Simulation summary

* rhombohedral hexaboron monoxide [R-3m], under 2 GPa: PBEsol theoretical min. direct gap 1.845 eV
* tetragonal Zn3SrS4 [P4/mmm]: HSE06 theoretical min. direct gap 1.199 eV
* tetragonal Sr4AsBiO [I4mm], in the Sr4SbBiO lattice: HSEsol theoretical min. direct gap 1.506 eV
* LaInS2 [R3m]: SCAN0 theoretical min. direct gap 3.680 eV
* tetragonal HgLaPO [P4/nmm]: SCAN+rVV10 theoretical min. direct gap 0.272 eV
* tetragonal SiGe7 [P-4m2], -2% [110] uniaxial strain: r2SCAN theoretical min. direct gap 0.713 eV
* orthorhombic Cd2Mg2SeTe3 [Amm2]: LDA theoretical min. direct gap 1.230 eV
* 1T-HfS2 [P-3m1], +1% uniaxial strain along [1-100]: DSH theoretical min. direct gap 2.852 eV
* trigonal SrSbBiO6 [P312], +1.5% [11-20] uniaxial strain: r²SCAN0 theoretical min. direct gap 4.344 eV
* rhombohedral aluminum(III) oxide [R3m], (0001) biaxial strain, ε = +1.5%: HSE06 theoretical min. direct gap 5.758 eV [expt.: unstrained Al2O3 (R-3c): band gap 8.8 eV]
* Na2TlInBr4 [P2/m], +1.5% uniaxial strain along [100]: HSE06 theoretical min. direct gap 3.390 eV, E(ε) − E(0) 0.357 meV/atom, σ (uniaxial, tension positive) 0.238 GPa
* tetragonal Hf2N2O [I4/mmm]: PBEsol theoretical min. direct gap 2.249 eV
* LiNbO3-type zinc metagermanate, under +5.4% shear between [1-100] and [11-20]: HSE06 theoretical min. direct gap 3.605 eV
* monoclinic ScSbO4 [P21/c]: evGW0@r²SCAN theoretical min. direct gap 4.675 eV
* rhombohedral Sn3GeSi6 [R3m], under +3.38% shear between [0001] and [11-20]: HSE06 theoretical min. direct gap 0.407 eV
* GaAlB2N4 [R3m], at 5 GPa: HSE06 theoretical min. direct gap 5.136 eV
* LiTaIrAl [F-43m], +1.5% biaxial strain in the (001) plane: r²SCANh theoretical min. direct gap 1.988 eV
* In2GaN3 [P-3m1]: GW (G0W0@HSE06) theoretical min. direct gap 1.730 eV
* orthorhombic Pb3SnSTe3 [Pmm2]: r2SCAN theoretical min. direct gap 0.320 eV
* monoclinic In2Se2BrI [Cm], in the In2Te2BrI lattice: SCAN+rVV10 theoretical min. direct gap 1.676 eV
* triclinic ZnMgSeS [P1], (001) in-plane biaxial strain of +2.4%, no out-of-plane cell relaxation: HSE06 theoretical min. direct gap 2.774 eV
* tetragonal HfBa2S2Se2 [I4/mmm], (001) in-plane biaxial strain of +2.4%, no out-of-plane cell relaxation: HSE06 theoretical min. direct gap 1.585 eV, E(ε) − E(0) 14.63 meV/atom, average in-plane normal stress (+ tensile, − compressive) 3.171 GPa
* tetragonal Al6As5Sb [P-4m2], under 1 GPa: TM theoretical min. direct gap 1.048 eV
* orthorhombic distrontium stannate [Cmce]: DD-RSH-CAM theoretical min. direct gap 6.438 eV [expt.: optical gap 4.6 eV (roughly, at an unstated temperature, by optical absorption)]
* rhombohedral Ag3K3As2 [R-3m]: r²SCAN-L theoretical min. direct gap 1.297 eV
* BaSeBr [Immm], on the lattice of BaSBr: MS2 theoretical min. direct gap 2.228 eV
* GaAlAsSb [Pmm2], -0.8% biaxial strain in the (001) plane: HSE06 theoretical min. direct gap 1.024 eV
* YScIn2N4 [R-3m], -0.8% uniaxial strain along [0001]: HSE06 theoretical min. direct gap 3.191 eV
* monoclinic Cd2Ge2AsP2Sb [C2]: B3LYP+SOC theoretical min. direct gap 0.645 eV
* orthorhombic HgMgTe2 [Pmn21], under 1 GPa: r2SCAN theoretical min. direct gap 1.052 eV
* orthorhombic ZnCd2Se3 [Cmc21]: HSE06 theoretical min. direct gap 1.750 eV [expt.: ZnCd2Se3 (alloy, P63mc): band gap 1.99 eV (295 K, photoluminescence)]
* monoclinic GeSn3O8 [C2/m], in the HfSn3O8 lattice: HSEsol theoretical min. direct gap 1.857 eV